Simulation summary

Mg4Se3S [Pm-3m], +1.2% shear strain between [001] and [110] | rev-vdW-DF2 | elastic strain energy: 0.422 meV atom⁻¹ | shear stress σ$_{s}$: 0.569 GPa
PbZnSe$_{2}$ [P3m1] | PET-MAD-S 1.6 (machine-learned potential) (remark: doubtful: it relaxed to a cell whose proportions differ from the given one's by over 8%) | E$_{form}$: -0.59 eV per atom
Sb$_{2}$S$_{3}$, sheet | DFT-LDA | average electron effective mass: 0.20 m₀
alpha-Ta5Si3 [I4/mcm], -1.6% biaxial strain in the (001) plane | r2SCAN meta-GGA | volume per atom: 15.5 Å³ per atom; vs observed: unstrained Ta5Si3 (I4/mcm): volume 15.76 Å³/atom (diffraction)
zinc-blende CdTe, +1.6% axial strain in the [001] direction | r2SCAN meta-GGA | elastic strain energy: 0.685 meV atom⁻¹ | uniaxial stress σ (positive in tension): 0.395 GPa
Ba$_{2}$H$_{6}$CoO$_{6}$ [P2$_{1}$/c], +1.2% biaxial strain parallel to (010) | DFT (PBE) | lattice parameter a: 6.046 angstrom | lattice parameter b: 6.434 angstrom | c lattice constant: 10.42 angstrom | volumetric mass density: 4.318 g/cm3 | avg. NN distance r$_{NN}$: 1.275 angstrom | minimum first-shell distance around Co: 2.021 angstrom; vs observed: Ba2H6CoO6 (P21/c): a = 6.085 Å (298 K, diffraction, on the paper's own axes)
cubic BaZrO$_{3}$ [Pm$\bar{3}$m], P4mm before relaxation | HSE06@PBE | calculated band gap: 5.06 eV; vs observed: band gap 5.3 eV (cubic perovskite)
InGaAsSb [Pmm2], +1.5% biaxial strain parallel to (010) | PET-OMat-S (machine-learned potential) | volume per atom: 30.5 Å³ per atom
CuCrS$_{2}$ [R3m], +1% biaxial strain parallel to (0001) | PET-OMat-S (machine-learned potential) | volume per atom: 16.7 Å³ per atom; vs observed: unstrained CuCrS2 (R3m): volume 16.35 Å³/atom (diffraction)
C [Fmmm], -1% axial strain in the [100] direction | GFN1-xTB (tight binding) (remark: without LO-TO splitting) | maximum zone-center phonon frequency (no LO-TO splitting): 1524 cm-1; vs observed: C (Fmmm): highest zone-centre phonon 1584 cm⁻¹ (nanostructure, Raman)
CuMo$_{3}$ [R$\bar{3}$m] | SevenNet-0 (machine-learned potential) (remark: without LO-TO splitting) | maximum zone-center phonon frequency (no LO-TO splitting): 258 cm-1
PtNi3Si4 [Pm], +0.5% biaxial strain in the (001) plane | DFT (PBE) | volume per atom: 13.1 Å³ per atom
Hg3V5O14 [P31m] | PBE+U | E$_{form}$: -1.81 eV per atom
cubic ZrO$_{2}$ | rigid-ion Morse (force field) | VRH shear modulus G: 161.8 GPa | VRH-averaged elastic modulus E: 412.1 GPa | ΔE (vs. P21/c phase): 12.64 meV atom⁻¹ | VRH Poisson's ratio: 0.273 | longitudinal sound velocity v$_{l}$ (polycrystalline): 9.151 km/s | v$_{t}$ (polycrystal): 5.111 km/s; vs observed: Young's modulus 210 GPa (cubic), Poisson's ratio 0.32 (cubic); ZrO2 (monoclinic, P21/c): shear modulus 97 GPa (polycrystal, extrapolated to zero porosity); ZrO2 (phase not stated): longitudinal speed of sound 7.02 km/s (ceramic, sample density 5.70 g/cm3), transverse speed of sound 3660 m/s, or 3.66 km/s (ceramic, sample density 5.70 g/cm3)
TaTeSe, sheet, with the lattice vectors of MoTeSe | DFT-LDA | WF: 5.13 eV
Zr$_{4}$Al$_{2}$CN [P$\bar{3}$m1] | DFT (PBEsol) | near-Fermi-level density of states (DOS, window half-width ≈ 0.2 eV): 0.365 states/eV per atom